Computed values

Experiment gives KTaO3 (Pm-3m) a band gap of 3.55 eV (295 K, spectroscopic ellipsometry).
Q: What does WC give for perovskite KTO?
A: The calculated band gap is 2.1 eV.

Task: estimate the HSE12 result for molybdenum nitride (Mo3N2) (R-3c).
Answer: calculated band gap 0.0 eV

Task: estimate the sX-LDA result for Ge2Si (I41/amd).
Answer: calculated band gap 0.7 eV

Task: estimate the DFT (PBEsol) result for lithium orthoniobate (Imm2).
Answer: calculated band gap 3.5 eV

Task: estimate the HSE12s result for BeZn2STe2 (P63mc).
Answer: calculated band gap 1.5 eV

Task: estimate the HSE06 hybrid DFT result for InAl3AsSb3 (Cm) (+3% biaxial strain in the (001) plane, other dimensions held).
Answer: calculated band gap 0.7 eV

Q: What does SOGGA give for BeCu2GeSe4 (I-42m)?
A: The calculated band gap is 0.0 eV.

Task: estimate the HSE06 hybrid DFT result for Al4AsSe3 (I4/mmm).
Answer: calculated band gap 0.0 eV

Q: What does HSE06 hybrid DFT give for Li2LuO6Cl (R-3) (at 8 GPa)?
A: The calculated band gap is 3.9 eV.

Measurements on unstrained VO2 (phase not stated) find a band gap of 0.67 eV (semiconducting state, below transition).
Task: estimate the optB86b-vdW+SOC result for paramontroseite vanadium dioxide (Pnma) (under biaxial strain of +1.2% in the (010) plane).
Answer: calculated band gap 0.0 eV

Q: What does DFT (PBEsol) give for sodium lithium gold iodide (NaLi2AuI4) (I-42m)?
A: The calculated band gap is 2.4 eV.

Task: estimate the HSE12s result for AgCuAl2 (P63mc).
Answer: calculated band gap 0.0 eV